Calculated properties

DFT-r2SCAN gives tetragonal HfSrO₃ in I4/mcm, tetragonal (+4.5% biaxial strain in the (100) plane) (remark: doubtful: two programs disagree under PBEsol) an ε(0) of 85.5. Measurements on unstrained HfSrO3 (Pnma) find a static permittivity of 28 (single crystal).
DFT-PBEsol predicts that Al3P2As in C222 has an ε(0) of 10.9.
DFT-PBEsol predicts that AlAu₂AsS₄ in P1, triclinic has an ε(0) of 11.7.
DFT-r2SCAN predicts that Rb₂GeF₄Br₂ in I4/mmm, tetragonal (+0.75% biaxial strain in the (100) plane) has an ε(0) of 4.7.
DFT-PBEsol gives HgBe₃Te₄ in P4̄3m, cubic (+3% biaxial strain in the (110) plane, other dimensions held) (remark: doubtful) an ε(0) of 12.2.
DFT-PBEsol predicts that AlSr₃PO₃ in P6₃/mmc, hexagonal (remark: doubtful) has an ε(0) of 59.7.
DFT-PBEsol gives InRbC₂O₆ in R3̄, rhombohedral an ε(0) of 7.4.
DFT-PBEsol predicts that SrRa₂S₃ in Immm, orthorhombic has an ε(0) of 15.6.
DFT-PBEsol gives RbLiGa2S4 in I-4 an ε(0) of 11.3.
DFT-PBEsol predicts that Mg2ZnCdSe4 in I-4 has an ε(0) of 8.7.
DFT-r2SCAN gives GaInCu₂Se₄ in I4̄, tetragonal an ε(0) of 10.3.
DFT-r2SCAN predicts that Li2PdH6 in Fm-3m has an ε(0) of 12.2.
DFT-PBEsol gives monoclinic HfO2 in P21/c (+1.12% shear strain between [001] and [010]) an ε(0) of 18.2. In experiments on unstrained HfO2 (monoclinic, P21/c), the static permittivity is 18 (298 K, approximate).
DFT-PBEsol gives Be₂Cd₂S₃Se in Amm2, orthorhombic (at 2.5 GPa) an ε(0) of 9.3.
DFT-r2SCAN predicts that ThCdNa₂Te₄ in P2/m, monoclinic has an ε(0) of 22.4.
DFT-r2SCAN gives MgLiVO4 in Cmcm an ε(0) of 8.9. Experimentally, MgLiVO4 (Cmcm) has a static permittivity of 9.1 (microwave dielectric measurement).